Computed values

Compound, Space group, System, Method, Remark, Result, measured
orthorhombic PdAu4Al, No. 38, "Pt substituting for Pd, substituted fraction x = 1/6", r²SCAN, -, lattice constant a 4.108 Å; lattice constant b 4.020 Å; lattice constant c 11.99 Å; mean distance from the doped site to its 12 nearest neighbours 2.862 Å; change in volume per atom 0.090 %, -
monoclinic Ba3SrRu4O12, No. 6, "Na substituting for Ba (site 2 of 3), substituted fraction x = 1/6", PBEsol, -, lattice constant a 5.572 Å; lattice constant b 7.888 Å; lattice constant c 5.573 Å; mean distance from the doped site to its 12 nearest neighbours 2.791 Å; change in volume per atom -1.543 %, -
hexagonal niobium (Nb), No. 194, "substitutional Ta dopant (16-fold site), substituted fraction x = 1/36", r²SCAN, -, lattice constant a 5.476 Å; lattice constant c 8.645 Å; mean distance from the doped site to its 16 nearest neighbours 3.201 Å; change in volume per atom -0.086 %, -
wurtzite CdSe, P63mc, "Si substituting for Se, 1 in 18", r²SCAN, -, lattice constant a 4.338 Å; lattice constant c 7.084 Å; mean distance from the doped site to its 4 nearest neighbours 2.606 Å; change in volume per atom 0.004 %, -
Mg4Cu2AuGe, C2/m, -, r²SCAN, -, lattice constant a 7.853 Å; lattice constant b 4.513 Å; lattice constant c 7.898 Å; density 6.223 g/cm³; mean distance to the nearest neighbour 2.736 Å; mean distance from Au to its 8 nearest neighbours 2.761 Å, -
rutile VO2, P42/mnm, -, r²SCAN, -, lattice constant a 4.545 Å; lattice constant c 2.836 Å; density 4.702 g/cm³; mean distance to the nearest neighbour 1.913 Å; mean distance from V to its 6 nearest neighbours 1.919 Å, "a = 4.55, c = 2.86 Å (rutile R, high-temperature phase), density 4.65 g/cm³ (C4 (rutile type))"
orthorhombic TiTaCo5Pt, No. 25, "Zr substituting for Ta, substituted fraction x = 1/4", r²SCAN, -, lattice constant a 3.615 Å; lattice constant b 3.669 Å; lattice constant c 7.328 Å; mean distance from the doped site to its 12 nearest neighbours 2.633 Å; change in volume per atom 0.790 %, -
triclinic RbMnI3, No. 2, -, r²SCAN, -, lattice constant a 7.586 Å; lattice constant b 7.872 Å; lattice constant c 8.689 Å, -
L12 MnPt3, No. 221, -, PBEsol, -, lattice constant a 3.873 Å, "a = 3.89 Å (Cu3Au type, X-ray diffraction)"
orthorhombic CaMgSn, No. 62, -, r²SCAN, -, lattice constant a 7.868 Å; lattice constant b 4.697 Å; lattice constant c 8.744 Å, "a = 7.86, b = 4.66, c = 8.74 Å (on the paper's own axes)"
cubic AuSnSb, No. 216, -, r²SCAN, -, lattice constant a 6.789 Å, -
cubic spinel copper chromite, -, "Ni substituting for Cr, 25% Ni-doped", r²SCAN, doubtful, lattice constant a 8.254 Å; mean distance from the doped site to its 6 nearest neighbours 1.998 Å; change in volume per atom -1.527 %, -
CdIn2SnAs4, I-42m, "Pb substituting for Sn, 1 in 4", r²SCAN, -, lattice constant a 6.148 Å; lattice constant c 12.14 Å; mean distance from the doped site to its 4 nearest neighbours 2.707 Å; change in volume per atom 0.711 %, -
monoclinic Gd5V2O12, No. 5, -, PBEsol, -, lattice constant a 12.20 Å; lattice constant b 5.763 Å; lattice constant c 7.347 Å, -
KAgCl3, C2/c, -, r²SCAN, -, lattice constant a 15.69 Å; lattice constant b 4.271 Å; lattice constant c 9.854 Å; density 3.027 g/cm³; mean distance to the nearest neighbour 2.528 Å; β of the conventional cell 122.7 °, -
trigonal NaGeBiTe3, No. 156, -, r²SCAN, -, lattice constant a 4.374 Å; lattice constant c 11.26 Å, -